{"compound": "V3CrIr4", "space_group": "Cmmm", "method": "DFT-r2SCAN", "maximum local moment m_max [Bohr magnetons]": 2.23, "net magnetization [T]": 0.02, "absolute spin polarisation at the Fermi level [%]": 12}
{"compound": "GdO(NO3) (gadolinium oxynitrate)", "space_group": "Aem2, orthorhombic", "method": "r2SCAN+rVV10", "maximum local moment m_max [Bohr magnetons]": 6.84, "net magnetization [T]": 0.00, "min(E_non-FM) − EFM [meV per magnetic atom]": -4}
{"compound": "Ti16Sn3VO40", "space_group": "P1, triclinic", "method": "DFT-r2SCAN", "maximum local moment m_max [Bohr magnetons]": 0.71, "net magnetization [T]": 0.00, "min(E_non-FM) − EFM [meV per magnetic atom]": -2}
{"compound": "Mn2FeSn", "space_group": "Imm2", "method": "DFT-r2SCAN", "maximum local moment m_max [Bohr magnetons]": 3.73, "net magnetization [T]": 0.00, "absolute spin polarisation at the Fermi level [%]": 0.00, "min(E_non-FM) − EFM [meV per magnetic atom]": -22, "experiment": "Mn2FeSn (alloy, P63/mmc): saturation moment per atom 1.045 μB (5 K, neutron powder diffraction)"}
{"compound": "Sc3Mn4Ge4", "space_group": "Immm, orthorhombic", "method": "DFT-r2SCAN", "maximum local moment m_max [Bohr magnetons]": 3.47, "net magnetization [T]": 0.00, "absolute spin polarisation at the Fermi level [%]": 0.00, "min(E_non-FM) − EFM [meV per magnetic atom]": -117}
{"compound": "Sc4CuS2", "space_group": "R-3m, rhombohedral", "method": "DFT-r2SCAN", "remark": "the magnetic order is undecided", "maximum local moment m_max [Bohr magnetons]": 0.12, "net magnetization [T]": 0.02, "absolute spin polarisation at the Fermi level [%]": 24, "min(E_non-FM) − EFM [meV per magnetic atom]": 2}
{"compound": "TiCo7", "space_group": "Fm-3m, cubic", "method": "DFT-r2SCAN", "maximum local moment m_max [Bohr magnetons]": 2.05, "net magnetization [T]": 1.36, "absolute spin polarisation at the Fermi level [%]": 71, "min(E_non-FM) − EFM [meV per magnetic atom]": 123}
{"compound": "Ti4WIr3", "space_group": "Im-3m, cubic", "method": "DFT-r2SCAN", "remark": "the magnetic order is undecided", "maximum local moment m_max [Bohr magnetons]": 0.13, "net magnetization [T]": 0.04, "absolute spin polarisation at the Fermi level [%]": 16, "min(E_non-FM) − EFM [meV per magnetic atom]": 1}
{"compound": "Mg8V5O16", "space_group": "P-1, triclinic", "method": "r2SCAN+U", "maximum local moment m_max [Bohr magnetons]": 1.56, "net magnetization [T]": 0.00, "min(E_non-FM) − EFM [meV per magnetic atom]": -9}
{"compound": "Zr4Pd2O", "space_group": "Fd-3m", "method": "DFT-r2SCAN", "remark": "the magnetic order is undecided", "maximum local moment m_max [Bohr magnetons]": 0.10, "net magnetization [T]": 0.08, "absolute spin polarisation at the Fermi level [%]": 44, "min(E_non-FM) − EFM [meV per magnetic atom]": 1}
{"compound": "CeAu5Cd", "space_group": "I-4m2, tetragonal", "method": "DFT-r2SCAN", "remark": "the magnetic order is undecided", "maximum local moment m_max [Bohr magnetons]": 1.04, "net magnetization [T]": 0.09, "absolute spin polarisation at the Fermi level [%]": 11}
{"compound": "Ti2NbMo2", "space_group": "I4/mmm, tetragonal", "method": "DFT-r2SCAN", "remark": "the magnetic order is undecided", "maximum local moment m_max [Bohr magnetons]": 0.34, "net magnetization [T]": 0.12, "absolute spin polarisation at the Fermi level [%]": 9, "min(E_non-FM) − EFM [meV per magnetic atom]": 0.0}
{"compound": "Cs3CaEu4Mo8O32", "space_group": "P1, triclinic", "method": "DFT-r2SCAN", "remark": "the magnetic order is undecided", "maximum local moment m_max [Bohr magnetons]": 6.13, "net magnetization [T]": 0.37, "absolute spin polarisation at the Fermi level [%]": 100, "min(E_non-FM) − EFM [meV per magnetic atom]": 0.0}
{"compound": "melilite-type Ba2CuGe2O7", "method": "DFT-r2SCAN", "maximum local moment m_max [Bohr magnetons]": 0.68, "net magnetization [T]": 0.00, "min(E_non-FM) − EFM [meV per magnetic atom]": -3}
{"compound": "Sr16V7MoO32", "space_group": "C2/m, monoclinic", "method": "HSEsol", "remark": "the magnetic order is undecided", "maximum local moment m_max [Bohr magnetons]": 1.28, "net magnetization [T]": 0.15, "min(E_non-FM) − EFM [meV per magnetic atom]": 2}
{"compound": "Y16Al15MoO48", "space_group": "P-1, triclinic", "method": "r2SCAN0", "remark": "the magnetic order is undecided", "maximum local moment m_max [Bohr magnetons]": 1.57, "net magnetization [T]": 0.04}